r2SCAN0 run on ilmenite-type ZnSnO3 (space group No. 148), [0001] axis strained uniaxially by -2% finished: computed lowest direct band-gap energy E_dir = 4.644 eV; vs expt.: unstrained ZnSnO3 (R-3): optical gap 3.7 eV (at an unstated temperature, by optical absorption)
HSE06 run on AuAgC4P4 (space group P2/c) finished: computed lowest direct band-gap energy E_dir = 1.943 eV
PBE0-1/3 run on Mg2AuInS4 (space group No. 121), ε_biax = +1% in the (001) plane finished: computed lowest direct band-gap energy E_dir = 3.441 eV
HSE06 run on Ba4Sr3MgSn4 (space group No. 6) finished: computed lowest direct band-gap energy E_dir = 0.502 eV
MN12-SX run on Ge2S3H2 (space group No. 148), ε_biax = -1.5% in the (0001) plane finished: computed lowest direct band-gap energy E_dir = 3.273 eV
HSE06 run on Cu2AlGaO4 (space group No. 187) finished: computed lowest direct band-gap energy E_dir = 3.904 eV
B3PW91 run on ordered CuI0.75Cl0.25 (space group No. 215), ε_biax = -1% in the (001) plane (remark: doubtful: differences from other cells or methods may come from unequal k-meshes, smearings or other settings) finished: computed lowest direct band-gap energy E_dir = 2.604 eV
LDA run on ScBi2SeS3Cl (space group Cm), +1.5% biaxial strain in the (001) plane finished: computed lowest direct band-gap energy E_dir = 1.799 eV
N12-SX run on Lu2S3 (space group No. 166), ε_biax = +2% in the (0001) plane finished: computed lowest direct band-gap energy E_dir = 3.548 eV
B3LYP run on BaNb2O6 (space group No. 51), ε_biax = -1.2% in the (001) plane finished: computed lowest direct band-gap energy E_dir = 4.250 eV; vs expt.: unstrained BaNb2O6 (C2221): band gap 3.84 eV (powder, diffuse reflectance)
PBEsol run on CsMgAlP2 (space group No. 12) finished: computed lowest direct band-gap energy E_dir = 1.586 eV
r2SCAN run on ordered Hf0.75Zr0.25O2 (space group No. 115), ε_biax = -1% in the (001) plane finished: computed lowest direct band-gap energy E_dir = 5.030 eV
HSE06 run on ordered Ba0.5Sr0.5Cl2 (space group No. 123), biaxially strained by +2.4% in the (110) plane, cell otherwise fixed finished: computed lowest direct band-gap energy E_dir = 6.386 eV, harmonic mean of the directional hole effective masses = 1.138 mₑ, E_strain = 8.200 meV per atom, mean biaxial stress (tension positive) = 1.733 GPa
HLE16 run on Cl (space group No. 64), at 1.5 GPa finished: computed lowest direct band-gap energy E_dir = 3.002 eV
HSE06 run on ordered Cd0.4Hg0.6S (space group No. 160), uniaxial ε_[1-100] = +2.4%, ε⊥ = 0 finished: computed lowest direct band-gap energy E_dir = 0.864 eV, E_strain = 4.192 meV per atom, uniaxial stress (tension positive) = 2.138 GPa
HSE06 run on C12H4I4Se2S4 (space group No. 2), at 8 GPa finished: computed lowest direct band-gap energy E_dir = 0.226 eV
TASK run on C6H2Br2N2O (space group P212121) finished: computed lowest direct band-gap energy E_dir = 2.396 eV
PBE0 run on AuCuS (space group No. 63) finished: computed lowest direct band-gap energy E_dir = 2.205 eV
LDA run on CS14 (space group R-3m), at 3 GPa finished: computed lowest direct band-gap energy E_dir = 2.051 eV
HSE06+D3(BJ) run on ZrSe2 (space group R-3m), on the lattice of SnSe2 finished: computed lowest direct band-gap energy E_dir = 1.908 eV; vs expt.: unstrained ZrSe2 (P-3m1): smallest direct gap 1.61 eV
evGW0@r2SCAN run on ZrGeO4 (space group No. 119) finished: computed lowest direct band-gap energy E_dir = 5.998 eV
HSE06 run on In2Al4PSb5 (space group No. 8), ε_biax = -1.2% in the (001) plane finished: computed lowest direct band-gap energy E_dir = 1.060 eV, E_strain = 2.934 meV per atom, mean biaxial stress (tension positive) = -1.519 GPa
ωB97X run on BiSbS3 (space group C2/m) finished: computed lowest direct band-gap energy E_dir = 5.977 eV
HSE06 run on La5AgS8 (space group No. 82), ε_biax = +0.8% in the (100) plane finished: computed lowest direct band-gap energy E_dir = 2.791 eV, E_strain = 0.670 meV per atom, mean biaxial stress (tension positive) = 0.901 GPa
GFN1-xTB (tight binding) run on WS2 (space group No. 187), ε_biax = +1.5% in the (0001) plane (remark: doubtful: it relaxed to a cell whose proportions differ from the given one's by over 8%) finished: computed lowest direct band-gap energy E_dir = 1.915 eV; vs expt.: unstrained WS2 (P63/mmc): smallest direct gap 2.0 eV (300 K, A exciton transition energy, exciton binding not added)
r2SCANh run on MgAl2SnO6 (space group No. 164), at 6 GPa finished: computed lowest direct band-gap energy E_dir = 1.583 eV, optical transition energy (median) = 12.31 eV
r2SCAN0 run on MgPb3S2SeTe (space group No. 107), [110] axis strained uniaxially by +0.8% finished: computed lowest direct band-gap energy E_dir = 2.118 eV, optical transition energy (median) = 4.562 eV
HSE06@PBE run on KLaZrSnO6 (space group No. 82), biaxially strained by +2% in the (110) plane, cell otherwise fixed finished: computed lowest direct band-gap energy E_dir = 5.499 eV
HSE06+D3(BJ) run on 4H-SnS2, at 8 GPa finished: computed lowest direct band-gap energy E_dir = 2.155 eV, optical transition energy (median) = 6.484 eV; vs expt.: SnS2 (CdI2 type, P-3m1) at ambient pressure: smallest direct gap 2.88 eV (single crystal, forbidden direct transitions, optical absorption)
HSE06+D3(BJ) run on C4H5NO4S (space group No. 2) finished: computed lowest direct band-gap energy E_dir = 5.029 eV
r2SCAN run on Ga2AlB2N5 (space group No. 44), +5.4% [010]/[001] shear strain finished: computed lowest direct band-gap energy E_dir = 3.407 eV
MN15 run on Cd5ZnS2Te4 (space group No. 8), biaxially strained by +3% in the (001) plane, cell otherwise fixed finished: computed lowest direct band-gap energy E_dir = 2.044 eV